Cu2BeGeTe4 [I-4] by HSE06 with spin-orbit coupling where it matters, at 300 K => n-type DOS effective mass m_d* at the HSE06 level 0.39 mₑ
Fe5Co6Si [Immm] by r2SCAN meta-GGA => ρ 8.09 g/cm^3, E_hull (compound itself excluded from the hull) 13 meV/atom, atomisation energy per atom 4.97 eV/atom, DOS at the Fermi level 0.29 per eV per atom
Mg2CdTe3 [I-4m2] by r²SCAN+rVV10 => magnetic moment per atom 0.0 μ_B/atom
orthorhombic CaHfO3 [Pnma] by r2SCAN meta-GGA => ε_∞ (r2SCAN) 4.09
ordered BeSn0.5Si0.5P2 [I-4] by Boltzmann equation in r²SCAN => off-diagonal fraction κ_OD/κ_L at 300 K (BTE, r2SCAN) 0.19 %, lattice thermal conductivity anisotropy ratio κ_max/κ_min at 300 K (BTE, r2SCAN) 1.25, κ_lat along the lowest-conductivity axis (T = 300 K, BTE, r²SCAN) 36.88 W/m-K, average frequency-normalised phonon linewidth at 300 K (Boltzmann transport, r2SCAN) 0.32 %, Tr(κ_L)/3 (r2SCAN, T = 300 K) 43.1 W/m-K
KTbPdO3 [C2/m] by HSE06 hybrid DFT => static ε_r 13
NbVGeC [P-3m1] by r2SCAN meta-GGA => electrical resistivity of a square nanowire 8 nm wide at 300 K (r2SCAN, with any SOC correction) 42.1 uOhm cm, electron Drude lifetime τ_D at T = 300 K from r2SCAN, with spin–orbit correction if any 8.6 fs, phonon contribution to the resistivity at 77 K from Ziman's formula with the r2SCAN functional and any spin-orbit coupling (SOC) correction 2.92 uOhm cm, plasma frequency ω_p (r²SCAN, with any spin-orbit correction) 4.32 eV, temperature coefficient of the phonon-limited resistivity at 300 K (r2SCAN, with any spin-orbit correction) 0.426 % per K, ratio of the resistivity along the least conductive direction to that along the most conductive 1.49
ordered CdTe0.25Se0.75 (001) [Pmm2] by r²SCAN+rVV10 => specific surface energy 0.5 J m-2
B-type gadolinia by r2SCAN meta-GGA (remark: without LO-TO splitting) => top zone-centre optical mode 588 cm-1 [expt.: Gd2O3 (Ia-3): highest zone-centre phonon 569 cm⁻¹ (powder, Raman)]
Tl3S2 [Pm] by HSE06 hybrid DFT => calculated band gap 0.5 eV
MgCd3Se4 [I-42m] by r²SCAN+rVV10 => formation energy per atom -0.9 eV/atom
SrZnBi2 [I4/mmm], (118) surface by r²SCAN+rVV10 => electron work function 3.5 eV